formula & space group & system & experiment & theory & remark & result \\
\hline
trigonal Al2Ca2Se5 & No. 164 & Ge_Al, 1 out of 8 & - & r2SCAN+D3(BJ) & - & lattice constant a 4.025 Å; lattice constant c 16.60 Å; mean distance from the doped site to its 4 nearest neighbours 2.560 Å; change in volume per atom 0.948 % \\
InGaAl8N4P6 & Cm & - & - & DFT (PBEsol) & - & energy of formation -0.51 eV/atom \\
tetragonal Pt14FeTa & No. 123 & neutral C_i, periodic cell with 32 atoms & - & DFT (PBEsol) & - & density of states within about 0.4 eV of the Fermi level 0.893 states/eV per atom; spin polarisation near the Fermi level -4.53 %; net spin moment of the cell 8.639 μB; largest spin moment on one atom 3.266 μB \\
tetragonal Co2RhFe(100) surface & No. 119 & 7.2 Å slab & - & r2SCAN meta-GGA & - & net moment 2.01 μB/atom \\
ScGa2AlN4 & Amm2 & P substituting for N (next to 1 Al, 2 Ga and 1 Sc), 1 in 16 & - & HISS & - & calculated widest gap near the Fermi level 3.610 eV; calculated gap between filled and empty levels 3.610 eV \\
TiPtTe4 & P-3m1 & - & - & r2SCAN+SOC & - & density of states within about 0.4 eV of the Fermi level 0.472 states/eV per atom \\
Ta3Al & Cmcm & (010) surface, 9.5 Å film & - & HISS+SOC & - & density of states within about 0.2 eV of the Fermi level 0.534 states/eV per atom \\
tetragonal Co2Ge(001) surface & No. 129 & 17.5 Å slab & - & SevenNet-l3i5 (machine-learned potential) & - & surface energy 1.19 J/m2 \\
monoclinic Sn3ZrS7Se & No. 6 & - & - & HSE06+D3 & - & volume 23.8 Å³/atom \\
CsKSiF6 & F-43m & - & - & DFT (PBEsol) & - & volume 17.4 Å³/atom \\
orthorhombic GeS2 & No. 43 & C_Ge (site 2 of 2), 1 out of 12 & undoped GeS2 (phase not stated): band gap 3.4 eV & r2SCANh & - & calculated widest gap near the Fermi level 3.263 eV; calculated gap between filled and empty levels 3.263 eV \\
monoclinic YKSiSe4 & No. 4 & - & - & DFT (PBEsol) & - & mean electron mass 0.94 m_e \\
BaCaBiBr & R-3m & - & - & optB88-vdW & - & calculated smallest direct gap 1.893 eV \\
HfPd6Zn5 & Cmmm & (010) surface, 12.0 Å film & - & rev-vdW-DF2 & doubtful & density of states within about 0.2 eV of the Fermi level 0.559 states/eV per atom \\
Nb3In & Pm-3n & W substituting for In, 1 in 8 & - & SevenNet-0 (machine-learned potential) & - & substitution energy -0.35 eV \\
3R-GaSe & - & Cr_Ga (site 1 of 2), 1 out of 14 & - & r2SCAN+rVV10 & - & net spin moment of the cell 3 μB; largest spin moment on one atom 3.182 μB \\
orthorhombic Pd4Ge(100) surface & No. 65 & 4.0 Å slab & - & mBEEF & - & work function 4.86 eV \\
Cd3ZnS2Te2 & Pmm2 & neutral S vacancy (next to 4 Cd), 32-atom cell & - & HSE06 hybrid DFT & - & calculated widest gap near the Fermi level 1.866 eV; calculated gap between filled and empty levels 1.866 eV \\
Li2HgSnTe4 & I-42m & Pb substituting for Sn, 1 in 4 & - & MACE-MPA-0+D3(BJ) (machine-learned potential) & - & substitution energy 0.82 eV \\
triclinic CrSi4P4 & No. 1 & - & - & HISS & - & density of states within about 0.4 eV of the Fermi level 0.136 states/eV per atom; spin polarisation near the Fermi level -84.15 %; largest spin moment on one atom 2.526 μB \\
cubic perovskite PbGeO3 & - & - & PbGeO3 (R-3): volume 17.08 Å³/atom (293 K, diffraction) & vdW-DF3-opt2 & - & volume 11.6 Å³/atom \\
Ti6MnP2 & P-62m & (10-10) surface, 11.7 Å film & - & PBEsol+DMFT & - & largest lasting moment of a d shell in the paramagnet 0.459 μB; largest instantaneous moment of a d shell 1.890 μB; mass enhancement of the quasiparticles 1.297 \\
monoclinic MoHf2SnS8 & No. 12 & neutral Li_i, 24 atoms per supercell, pure elements as reference & - & SG4 & doubtful: it includes the strain energy of another functional's geometry & defect formation energy -2.37 eV \\
trigonal Pt5S2Se3Te5 & No. 156 & neutral V_Te (site 1 of 5), 60 atoms per supercell, pure elements as reference & - & rVV10 & - & defect formation energy 1.94 eV \\
monoclinic GeSeTe & No. 12 & - & - & rVV10 & - & density of states within about 0.2 eV of the Fermi level 0.418 states/eV per atom \\
tetragonal Pt6MnY & No. 123 & Fe_Pt (next to 8 Pt and 4 Y), 1 out of 24 & - & r2SCAN meta-GGA & doubtful & substitution energy 1.21 eV \\
tetragonal AlIn2Zr3 & No. 123 & - & - & SevenNet-0 (machine-learned potential) & - & lowest optical phonon at the zone centre (negative if imaginary) 62.10 cm⁻¹ \\
ZnPdMg3 & - & slab model of the (110) surface, ~9 Å thick, indexed on the ordered crystal's axes, outermost Mg replaced by Cd & - & DFT (PBEsol) & - & mean distance to the nearest neighbour 2.704 Å; height between the outermost atoms 7.336 Å; distance from a replaced site to the nearest atom of the rest of the film 2.791 Å \\
hexagonal Co3Ru(11-20) surface & No. 187 & 7.7 Å slab & - & HSE06 hybrid DFT & - & calculated band gap 0.00 eV \\
monoclinic GeSi3C3Sn & No. 6 & neutral Sn_Ge, 32 atoms per supercell, pure elements as reference & - & DFT-LDA & doubtful: it includes the strain energy of another functional's geometry & defect formation energy 1.49 eV \\
HfO2 & P42/nmc & Co substituting for Hf, 25% Co & - & HISS & - & calculated gap between filled and empty levels 3.015 eV; net spin moment of the cell 5 μB; largest spin moment on one atom 3.344 μB \\
cubic Rh7Ta & No. 225 & neutral Ta_Rh (next to 12 Rh), periodic cell with 32 atoms & - & HSE06 hybrid DFT & - & density of states within about 0.4 eV of the Fermi level 0.719 states/eV per atom \\